A15 V3Sn by OFR2 => net moment 0.00 μB per atom
perovskite YTiO3 (space group Pnma, #62) by PBE0 => net moment 0.20 μB per atom [experiment: saturation moment per atom 0.168 μB (orthorhombic GdFeO3-type perovskite, single crystal, 5 K, SQUID magnetometry)]
rock-salt CeN by PBE0 => net moment 0.50 μB per atom
BaDy2CuO5 (space group Pnma, #62) by DFT-HSE06 (remark: in its own antiferromagnetic order; 4f moments left out) => net moment 0.00 μB per atom
braunite (Mn7SiO12) by RPBE (remark: in its own antiferromagnetic order) => net moment 0.00 μB per atom
γ′-Ni3Al (space group Pm-3m, #221) by PBE0 => net moment 0.31 μB per atom [experiment: saturation moment per atom 0.0563 μB (magnetization measurement)]
C15 ScCo2 by rVV10 => net moment 0.56 μB per atom
fayalite (Fe2SiO4) by revPBE+D3 (remark: D3 may have made this false; in its own antiferromagnetic order) => net moment 0.00 μB per atom